| formula | space group | system | observed | method | volume [Å³ per atom] |
|---|---|---|---|---|---|
| bismuth orthoniobate (BiNbO4) | #36 | - | BiNbO4 (P-1): volume = 13.55 Å³/atom (diffraction) | MACE-MPA-0 (machine-learned potential) | 15 |
| GeSb4Se7 | #164 | - | - | rev-vdW-DF2 | 26 |
| Zn2Cu4MnMg | #123 | +3% equibiaxial strain in (100) | - | r2SCAN meta-GGA | 14 |
| In2Ni2Cu | #164 | - | - | r2SCAN meta-GGA | 16 |
| alpha-CV2 | - | under 2.5 GPa | CV2 (Pbcn) at ambient pressure: volume = 10.99 Å³/atom (diffraction) | GFN1-xTB (tight binding) | 11 |
| C14H4S12 | #2 | - | volume = 15.67 Å³/atom (292 K, diffraction) | r²SCAN+D3(BJ) | 15 |
| InZnPt2Mg2 | #115 | under 4 GPa | - | DFT-LDA | 18 |
| CrCaF5 | #71 | - | CrCaF5 (C2/c): volume = 14.11 Å³/atom (diffraction) | SevenNet-0 (machine-learned potential) | 15 |